## V5Sb4 (I4/m, #87), nonmagnetic calculation
r2SCAN meta-GGA results
mass density: 7.37 g cm⁻³
E_coh: 3.89 eV atom⁻¹
electronic density of states at the Fermi level N(EF): 0.738 per eV per atom

## TiVCl2F4 (P1, #1)
r2SCAN+U results
mass density: 3.22 g cm⁻³
E_hull (compound itself excluded from the hull): 98 meV/atom

## NbOsIr2 (P4/mmm, #123)
r2SCAN meta-GGA results
mass density: 18.69 g cm⁻³
E_coh: 7.70 eV atom⁻¹
electronic density of states at the Fermi level N(EF): 0.57 per eV per atom

## A-type yttrium(III) oxide (P-3m1, #164)
r2SCAN meta-GGA results
mass density: 5.54 g cm⁻³
E_hull (compound itself excluded from the hull): 55 meV/atom
E_coh: 7.17 eV atom⁻¹
observed: Y2O3 (Ia-3): cohesive energy 7.21 eV per atom (with the zero-point motion left in, extrapolated to 0 K, from enthalpies of formation and atomisation); Y2O3 (bixbyite, Ia-3): density 5.06 g/cm³ (single crystal)